{"formula": "CsKSe", "sg": "F4̄3m", "case": "lattice fixed to that of CsKS", "xc": "r2SCANh", "theoretical lowest direct band-gap energy E_dir [eV]": 3.481}
{"formula": "Rb₃AgBr₂", "sg": "I4/mmm", "case": "lattice fixed to that of Cs₃AgBr₂", "xc": "HSE06 hybrid DFT", "theoretical lowest direct band-gap energy E_dir [eV]": 2.214}
{"formula": "W₂SnS₃Se₃", "sg": "Cm", "case": "-1.6% (001) biaxial strain", "xc": "HSE06+D3(BJ)", "theoretical lowest direct band-gap energy E_dir [eV]": 1.076, "ΔE vs. the undeformed cell [meV atom⁻¹]": 7.786, "average in-plane stress (σxx + σyy)/2 (tensile > 0) [GPa]": -4.108}
{"formula": "ZnSnP2", "sg": "P-4m2", "case": "+1.6% biaxial strain in the (001) plane, other dimensions held", "xc": "LDA (VWN)", "theoretical lowest direct band-gap energy E_dir [eV]": 0.265, "observed": "unstrained ZnSnP2 (I-42d): band gap = 1.62 eV"}
{"formula": "Ba₂SrBr₆", "sg": "P6̄2m", "xc": "HSE06 hybrid DFT", "theoretical lowest direct band-gap energy E_dir [eV]": 4.777}
{"formula": "Al3B2P3As2", "sg": "R3m", "case": "-0.75% biaxial strain in the (0001) plane", "xc": "HSE06 hybrid DFT", "theoretical lowest direct band-gap energy E_dir [eV]": 1.383, "ΔE vs. the undeformed cell [meV atom⁻¹]": 1.325, "average in-plane stress (σxx + σyy)/2 (tensile > 0) [GPa]": -1.619}
{"formula": "Cd2Hg3Te5", "sg": "R3m", "case": "-3% biaxial strain in the (0001) plane", "xc": "HISS", "theoretical lowest direct band-gap energy E_dir [eV]": 0.761, "ΔE vs. the undeformed cell [meV atom⁻¹]": 16.78, "average in-plane stress (σxx + σyy)/2 (tensile > 0) [GPa]": -2.636}
{"formula": "Cu3AsS4", "sg": "P-43m", "case": "+2% uniaxial strain along [110], other dimensions held", "xc": "HSE06 hybrid DFT", "remark": "doubtful", "theoretical lowest direct band-gap energy E_dir [eV]": 0.815, "observed": "unstrained Cu3AsS4 (Pmn21): smallest direct gap = 1.44 eV (optical and photocurrent spectra)"}
{"formula": "K₃RbBeAs₂", "sg": "R3m", "xc": "r2SCAN meta-GGA", "theoretical lowest direct band-gap energy E_dir [eV]": 1.353}
{"formula": "C₆H₄ClNO₂", "sg": "P1", "case": "under an applied pressure of 4 GPa", "xc": "r2SCANh", "theoretical lowest direct band-gap energy E_dir [eV]": 4.053}
{"formula": "BiAs₃S₂Te₄", "sg": "R3m", "xc": "r2SCAN+D3(BJ)", "theoretical lowest direct band-gap energy E_dir [eV]": 0.437}
{"formula": "PbF₂", "sg": "P4₂/mnm", "xc": "HSE06 hybrid DFT", "theoretical lowest direct band-gap energy E_dir [eV]": 5.146, "observed": "PbF2 (CaF2 type, Fm-3m): band gap = 5.0 eV (approximate)"}
{"formula": "OF₂", "sg": "I4₁/amd", "case": "under an applied pressure of 0.5 GPa", "xc": "DFT-LDA", "theoretical lowest direct band-gap energy E_dir [eV]": 2.779}
{"formula": "YInGa₂N₄", "sg": "I4̄", "xc": "DD-RSH-CAM", "theoretical lowest direct band-gap energy E_dir [eV]": 2.884}
{"formula": "SrZrO₃", "sg": "Pnma", "case": "biaxially strained by +2% in the (001) plane, cell otherwise fixed", "xc": "DFT (PBEsol)", "theoretical lowest direct band-gap energy E_dir [eV]": 3.629}
{"formula": "chalcopyrite CuBS₂", "xc": "HSE06 hybrid DFT", "theoretical lowest direct band-gap energy E_dir [eV]": 2.789, "observed": "optical gap = 3.61 eV (at an unstated temperature, by diffuse reflectance, on a powder)"}
{"formula": "ZnO", "sg": "I4/m", "xc": "DD-RSH-CAM", "theoretical lowest direct band-gap energy E_dir [eV]": 4.271, "observed": "ZnO (P63mc): band gap = 3.3 eV (298 K)"}
{"formula": "ordered CaS₀.₅Se₀.₅", "sg": "R3̄m", "case": "+1.5% uniaxial deformation along [0001], cell otherwise fixed", "xc": "mBJ", "theoretical lowest direct band-gap energy E_dir [eV]": 3.720}
{"formula": "Ba2BeN2", "sg": "I4/mmm", "case": "+0.75% uniaxial strain along [100]", "xc": "DD-RSH-CAM+SOC", "theoretical lowest direct band-gap energy E_dir [eV]": 2.088}
{"formula": "LiScPtSn", "sg": "F-43m", "xc": "sX-LDA", "theoretical lowest direct band-gap energy E_dir [eV]": 1.283}
{"formula": "r-BN", "sg": "R3m", "case": "under an applied pressure of 3 GPa", "xc": "DD-r2SCANH", "theoretical lowest direct band-gap energy E_dir [eV]": 7.172, "observed": "BN (hexagonal (h-BN), P63/mmc): smallest direct gap = 6.45 eV (film, doped, 300 K, photocurrent excitation spectroscopy)"}
{"formula": "Cu₂PbGeCl₆", "sg": "R3̄", "xc": "evGW@r2SCAN", "theoretical lowest direct band-gap energy E_dir [eV]": 3.367}
{"formula": "WSTe", "sg": "R3m", "case": "biaxially strained by +2% in the (0001) plane, cell otherwise fixed", "xc": "rVV10", "theoretical lowest direct band-gap energy E_dir [eV]": 1.255}
{"formula": "LiTlS", "sg": "P3m1", "xc": "HSE06 hybrid DFT", "theoretical lowest direct band-gap energy E_dir [eV]": 2.601}